Computed values

| Compound | Space group | System | Theory | Remark | Result | observed |
|---|---|---|---|---|---|---|
| α-aluminium oxide | #167 | complex formed by a substitutional chlorine impurity at the oxygen site and a substitutional fluorine impurity at the oxygen site (ClO–FO), net charge 0 e | r2SCAN meta-GGA | such values missed their lab check | initial-state O 1s core-level binding energy shift relative to the pristine crystal for an atom 3.3 Å from the defect center (higher value of 2 inequivalent site types at that distance) -0.03 eV; initial-state O 1s ΔBE referenced to the defect-free host (1 atom, distance to defect center 3.6 Å, algebraic minimum over 2 nonequivalent sites at that distance) -0.54 eV; initial-state O 1s core-level binding energy shift relative to the pristine crystal for an atom 3.6 Å from the defect center (higher value of 2 inequivalent site types at that distance) 0.21 eV; initial-state O 1s core-level shift ΔE_B with respect to the perfect crystal for the atom at 5.5 Å from the defect centre 0.38 eV | - |
| bare Rh(111) slab | - | W atom (in C4O4W; bonded to 4 C, and to 3 Rh of the surface) of reacted W(CO)6 (split into C4O4W (on Rh) and 2 × CO (on Rh)), adsorbate coverage of 1.01 per nm² | r²SCAN+rVV10 | other products may be lower | d_min(W–C) 2.01 Å; largest bonded W–C distance 2.08 Å; shortest W–Rh bond length to the surface 2.45 Å; length of the longest bond from tungsten to surface rhodium 3.15 Å; z coordinate relative to the highest non-hydrogen atom of the slab without adsorbate 2.1 Å | - |
| IGZO | #10 | complex formed by a vacant gallium site and a hydrogen interstitial (Va_Ga–Hᵢ), Ga and Zn ordered in rows, charge -2, atom: O with 1 H at 0.99 Å, 2 Zn at 2.01 Å and 1 Ga at 2.14 Å, 1.0 Å from the defect | r2SCAN meta-GGA | - | O Bader charge q (ground state) -1.32 e; defect-induced change in the Bader charge on oxygen -0.02 e | - |
| Hf-doped rocksalt Al₀.₆₇Sc₀.₃₃N with Hf on 6.25% of cation sites and charge-compensating cation vacancies on 2.08% | - | 0 GPa, Al₂₈Sc₁₆Hf₃N₄₈ quasirandom supercell, single configuration | DFT-LDA | the same calculation in r2SCAN+rVV10 missed its lab check | E − E_wz -35.5 meV per formula unit | - |
| anatase titania | #141 | substitutional gold impurity at the titanium site (AuTi) | DD-RSH-CAM | - | shortest Au–O bond length, q = -2 2.08 Å; displacement of Au from the lattice site in charge state -2 0.06 Å; shortest Au–O bond length, q = -3 1.96 Å; displacement of Au from the lattice site in charge state -3 1.18 Å | - |
| TiI4 adsorbed on fluorinated monoclinic HfO2(-111), with 18.3 F per nm² | - | coverage 0.76 per nm², intact | HSE06-D3//r²SCAN+rVV10 | not checked against measurements; the surface is metastable, as it has a lower form; a bond of the surface opens | ΔE_ads (negative means binding) -1.01 eV | - |
| Pt5InAs | P4/mmm | - | r2SCAN meta-GGA | - | unit cell dimension a 4.021 Å; c-axis lattice parameter 7.104 Å | a = 3.998, c = 7.06 Å (powder XRD) |
| electron-attachment-induced cleavage of vapor-phase SnOF into neutral SnO and the atomic fluorine anion | - | - | B2GP-PLYP-D3(BJ)//ωB97X-D3(BJ) | not checked against measurements | thermochemical threshold at 0 K -0.61 eV | - |
| hcp Ru(10-11) surface covered by a thin TiN layer quenched from the melt | - | 105 Å² surface cell, slab cut so its surface layer lies 0.34 Å above the subsurface layer, covered by 44 atoms per nm², mean of 2 samples | PBEsol + Boltzmann transport | the same calculation in r2SCAN missed its lab check; a learned potential made the layer; so thin a layer can crystallize, which makes the result depend on the cell | diffuse scattering fraction 1 - p (0 for specular scattering) 0.858; surface-scattering contribution to the resistivity–thickness product per surface, thick-film limit, averaged over current directions 7.77 μΩ cm nm; thickness-normalised excess resistivity Δρ·d for one surface of a thick film, current in the [1-210] direction 7.68 μΩ cm nm; thickness-normalised excess resistivity Δρ·d for one surface of a thick film, current in the [10-1-2] direction 7.86 μΩ cm nm | - |
| amorphous In-Ga-O with In:Ga = 3:1 | - | O atom (bonded to 3 In; to 4 In without the defect; 2.83 Å from the defect) at an O vacancy holding two H (charge +2; as one H on metal and a hydroxyl; the missing O was bonded to 1 In and 2 Ga; nearest metals In at 1.8 Å, Ga at 1.8 Å, Ga at 2.7 Å, Ga at 2.9 Å and Ga at 3.5 Å) | HSE06 on r²SCAN geometries | such values missed their lab check; a learned potential made the glass | C_Q(¹⁷O) 4.38 MHz | - |
| CH₃CO(ads) → CH₂CO(ads) + H(ads) on Ir(111) at a CO precoverage of 7.8 nm⁻² | - | supercell area of 1.03 nm² | r²SCAN+rVV10//rev-vdW-DF2 | the same calculation in rev-vdW-DF2 missed its lab check on clean surfaces' barriers; the layer rearranges into a higher form than its reference, and a lower one may exist | activation energy from the adsorbed reactant 1.24 eV; reverse barrier height, E_b,rev, from products at infinite separation on the surface 0.62 eV; difference in gas-referenced transition-state energy between the covered and clean surfaces (covered − clean) 0.77 eV | - |
| a-In–Ga–Zn–O with cation ratio In:Ga:Zn = 1:2:1 | - | O atom (bonded to 1 In, 1 Ga and 1 Zn at 1.84 to 2.05 Å), non-defective cell, melt-quench realization 2 | LAK on r²SCAN geometries | such values missed their lab check; a learned potential made the glass | C_Q(¹⁷O) 5.31 MHz | - |
| bare Cu(111) versus methylated amorphous SiO2 (a model of SiOCH), with 2.8 Si-CH3 and 1.4 OH per nm² | - | initial uptake of pentakis(dimethylamido)tantalum after the inhibitor acetylacetone (enol) (100 Pa; a full layer wherever it stays), precursor at 10 Pa | transition-state theory on optB88-vdW//r²SCAN+rVV10 (no better than guessing on published processes) | r2SCAN+rVV10 missed its lab check on sticking probabilities; first steps on ideal surfaces, not a film's selectivity; one patch of a glass that a learned potential made; the slab may have a lower form; this approach missed its lab check on selectivity; uptake on Cu(111) may be too high | log10[uptake rate on Cu(111) / uptake rate on SiOCH] at 150 °C 0.0; log10[uptake rate on Cu(111) / uptake rate on SiOCH] at 250 °C -0.1; log10[uptake rate on Cu(111) / uptake rate on SiOCH] at 350 °C -0.5 | - |
| α-GeSe | Pnma | N on Se's site | DD-RSH-CAM | - | shortest N–Ge bond length, q = +1 1.77 Å; displacement of N from the lattice site in charge state +1 0.53 Å; shortest N–Ge bond length, q = 0 1.86 Å; displacement of N from the lattice site in charge state 0 0.53 Å; shortest N–Ge bond length, q = -1 1.90 Å; displacement of N from the lattice site in charge state -1 0.51 Å | - |
| (Gd, F) co-doped rutile TiO₂ with 1 Gd replacing Ti and 1 F replacing O in 8 formula units | - | relaxed to zero stress, lowest-energy configuration sampled, SG P1 | r²SCAN+rVV10 | not checked against measurements | Gd-site ECoN 5.9; largest gadolinium shift from the ideal position 0.20 Å; largest oxygen shift from the ideal position 0.37 Å; largest fluorine shift from the ideal position 0.08 Å | - |
| wurtzite aluminum nitride | #186 | complex formed by a substitutional zinc impurity at the aluminum site and a hydrogen interstitial (Zn_Al–Hᵢ), most favourable atomic arrangement for each defect charge | HSEsol | not checked against measurements | algebraically smallest eigenvalue of P_ij, the elastic dipole tensor, in the +1 charge state with E_F at the valence-band edge (positive if the crystal expands) 2.8 eV; median eigenvalue of P_ij for q = +1 and E_F = E_v (positive = lattice expansion) 8.9 eV; P_max(q = +1, E_F = E_VBM), largest eigenvalue of the elastic dipole tensor (positive = expansion) 20.1 eV | - |
| intermediate in the aqueous oxidation of the Si-H bond of Si(AsH2)(SiH3)(OH)-H (a cluster model of silicon with arsenic) by HO2⁻ | - | 3 further explicit waters, etchant at 1 mol/L, multistep oxidation; at this point: adduct | ωB97M-V/SMD//B3LYP-D4 | - | Wiberg bond order between the central Si and the leaving H 0.86; central Si atomic charge (IAO) 1.00 e; leaving H atom charge (IAO) -0.20 e | - |
| amorphous Si3N4 with 4.3 NH2 and 4.3 NH per nm² | - | reaction [C2F3O2]* + MoCl5 → Cl* + [C2F3O2]MoCl4 at a full inhibitor layer of CF3COOH (bound by CF3COOH + NH2* → C2O2F3* + NH3; 3.4 per nm²), less one molecule per cell,, 1.16 nm² cell, gas at 10 Pa | transition-state theory on rev-vdW-DF2//r²SCAN+rVV10 | not checked against measurements; its edge-sharing tetrahedra may be unusually reactive; one patch of a glass that a learned potential made; the slab has a lower form; with estimated vibrations | log10(r_net / s⁻¹) per site at 250 °C, competing reactions neglected -15.0; log10(r_net / s⁻¹) per site at 400 °C, competing reactions neglected -11.9; log10(r_net / s⁻¹) per site at 550 °C, competing reactions neglected -9.9 | - |
| amorphous WO₃ with 4.1 × 10¹⁴ OH/cm² (model of W native oxide) | - | reaction Ru(C6H6)(chd) → Ru(C6H6)* + chd (Ru(C6H6)(chd) = (benzene)(1,3-cyclohexadiene)ruthenium), surface cell area 1.46 nm² | r²SCAN+rVV10 | not checked against measurements; its electronic state is in doubt; may be too low, as electrons probably enter the slab's coarsely sampled conduction band; one patch of a glass that a learned potential made | E(separated products) − E(separated reactants) 0.45 eV | - |
| gaseous AlCl(OH2) | - | name: aquachloroaluminium | ωB97M-V//ωB97X-D3(BJ) | - | Al 3p contribution to the orbital occupied by the extra electron in the fragmented anion 91 %; Cl 3p contribution to the orbital occupied by the extra electron in the fragmented anion 4 %; r_rms of the excess-electron orbital (fragmented anion) 2.7 Å | - |
| Sn_3 cluster on the bare buckled-dimer Si(100) surface in its p(2×2) cell | - | lowest-energy structure found, unreacted with the surface | r²SCAN+rVV10 | this method missed its lab check | cluster binding energy per atom with respect to atoms in vacuum (> 0 if bound) 3.84 eV | - |
| amorphous Ga2O3 | - | O atom (bonded to 3 Ga; to 4 Ga without the defect; 3.44 Å from the defect) at an O vacancy (charge 0; the missing O was bonded to 3 Ga; nearest metals Ga at 1.5 Å, Ga at 1.6 Å, Ga at 2.2 Å, Ga at 3.4 Å and Ga at 3.5 Å) | r2SCAN meta-GGA | such values missed their lab check; a learned potential made the glass; the sign means little, as η is near 1 | C_Q(¹⁷O) 4.11 MHz; quadrupolar asymmetry parameter η_Q 0.91 | - |
| the reaction RhCl(PF3)2* + AlI3* → Rh(PF3)2* + AlClI3* on Al/Rh-terminated RhAl(110) | - | - | optB88-vdW//rev-vdW-DF2 | this method puts whole depositions too far uphill | reaction energy at infinite separation of the adsorbed species -0.51 eV | - |
| Cl/Si₀.₅Ge₀.₅(100)-(2×1) at a coverage of 1 Cl per dimer atom | - | one impact of a neutral 25 eV Ar atom, incident along the normal, aimed at a point 0.1 Å from the highest atom, which is Cl, on a line that passes 0.10 Å from Cl 2.0 Å above the top and 0.75 Å from Ge at the top, slab at 0 K, at the moment of the greatest force on the projectile | r²SCAN+rVV10 on r²SCAN geometries | not checked against measurements; one trajectory, not a mean | potential energy U, with U = 0 for the slab at rest and the projectile infinitely far away 13.96 eV | - |